First-principles data

Formula & Space group & Case & observed & Method & Result \\
\hline
WPb₂O₅ & C2/m, #12 & - & WPb2O5 (C2/c): band gap = 3.4 eV (powder, UV/Vis reflectance edge) & HSE06 hybrid DFT & calculated minimum vertical gap between the valence and conduction bands 4.29 eV \\
barium hexafluoroplumbate (BaPbF₆) & R3̄m, #166 & - & - & HSE06 hybrid DFT & ΔHf -2.79 eV per atom \\
NbTiS₂ & Imm2, #44 & spin-restricted & - & r2SCAN meta-GGA & ρ_calc 5.58 g cm⁻³; atomization energy per atom 5.63 eV per atom; total DOS at the Fermi energy 0.52 per eV per atom \\
GdB₂C & Cmmm, #65 & - & - & r2SCAN meta-GGA & ΔHf -0.47 eV per atom \\
Mn3SBr2Cl3 & P1 & - & - & r2SCAN+rVV10 & total magnetic moment per atom 0.44 μB per atom \\
VLi₂Cl₄ & Imma, #74 & - & - & r2SCAN+U+rVV10 & V/N 19.6 Å³ per atom \\
CrMnNaI₆ & R3, #146 & - & - & r2SCAN meta-GGA & total magnetic moment per atom 0.89 μB per atom \\
COSCl2 & P21/c & - & - & r2SCAN+D4 & ΔHf -0.49 eV per atom \\
yttrium pentaphosphide (YP₅) & P2₁/m, #11 & - & - & r2SCAN meta-GGA & ρ_calc 3.30 g cm⁻³; atomization energy per atom 4.16 eV per atom \\
MoNiNaF₆ & P3̄1c, #163 & - & - & r2SCAN+U & V/N 13.2 Å³ per atom \\
AlW₄Ta₃ & Imm2, #44 & - & - & DFT (PBE) & total magnetic moment per atom 0.00 μB per atom \\
rubidium strontium fluoride (RbSrF₃) & R3̄, #148 & - & - & r2SCAN meta-GGA & ΔHf -3.62 eV per atom \\